Calculated properties

- Sr2ScRuO6 (#148): PBE max. atomic spin moment m_s 1.928 μ_B; vs experiment: Sr2ScRuO6 (P21/c): ordered moment = 1.97 μB (for Ru, 3 K, neutron powder diffraction)
- Co3Ni4Cu3 (P3m1), Pd substituting for Ni (site 3 of 4), 8.33% Pd: r2SCAN+rVV10 mean density of states in a window of roughly ±0.4 eV centred on E_F 0.778 states/eV per atom, spin polarization around the Fermi energy -58.06 %, cell spin magnetic moment 23.37 μ_B, max. atomic spin moment m_s 2.027 μ_B
- RhPt (#166), neutral antisite Rh on the Pt sublattice, 32-site supercell: r2SCAN mean radial displacement of the defect's first coordination shell (positive outward) -0.020 Å, largest atomic shift in the host crystal 0.022 Å
- SnSSe (#11), freestanding sheet, 2-layer-thick film: r2SCAN+D3(BJ) E_vac − E_CBM 5.2 eV